DFT results

formula	symmetry	case	method	remark	result	expt.
CuPt-ordered Ga2PAs	R3m	-	PBE+D3	-	electron effective mass 0.06 electron masses	-
SiO2	P6222	biaxial ε∥ = +1.5%, (10-10) plane	PBE	-	volume 14.2 Å³ per atom	unstrained SiO2 (P6222): volume = 13.23 Å³/atom (diffraction)
24R-SiC	R3m	under uniaxial strain of +0.75% in the [11-20] direction	PBE	-	theoretical band gap 1.66 eV	unstrained SiC (24R, R3m): band gap = 2.73 eV
RbFe2O6	Fd-3m	-	RPBE	-	density of states within about 0.4 eV of the Fermi level 0.396 states/eV per atom; spin polarisation near the Fermi level -37.51 %; largest spin moment on one atom 2.153 μB	-
TaWCN	Pmm2	under uniaxial strain of +3% in the [001] direction	PET-OMat-S (machine-learned potential)	-	volume 11.0 Å³ per atom	-
CsCl-type MgPd	Pm-3m	under uniaxial strain of +3% in the [001] direction	PET-MAD-S 1.6 (machine-learned potential)	without LO-TO splitting	highest zone-center phonon 244 cm⁻¹	-
In2AlSbAs2	P3m1	-	PBE	-	volume 29.6 Å³ per atom	-
Pb2TeS	P4/mmm	under +5.4% shear between [110] and [001]	HSE06	-	theoretical band gap 0.50 eV	-
TiMoCo2Al4	Pmm2	-	PBE	-	volume 14.2 Å³ per atom	-
TaNb2CN2	P-6m2	-	rSCAN	doubtful: it includes the strain energy of another functional's geometry	formation energy -1.03 eV per atom	-
SiGe	P63/mmc	-	revPBE	-	formation energy 0.37 eV per atom	-
AlBN2	P-6m2	at 2 GPa	PBEsol0	-	theoretical band gap 3.97 eV	-
MoS2	-	free-standing 2D crystal, in the MoSe2 lattice	WC	-	theoretical band gap 0.95 eV	-
Sb4Se3Te3	C2/m	-	HSE03	-	theoretical band gap 0.00 eV	Sb2Se1.5Te1.5 (alloy): optical gap = 0.09 eV (optical properties)
CrSe2	-	sheet, +4% uniaxial strain in its plane, at right angles to a shortest lattice vector	LDA (VWN)	-	density of states within about 0.2 eV of the Fermi level 0.869 states/eV per atom; spin polarisation near the Fermi level 87.92 %; largest spin moment on one atom 2.326 μB	-
Sn3Si2	Cm	biaxial ε∥ = -2%, (001) plane	PBEsol	-	volume 27.5 Å³ per atom	-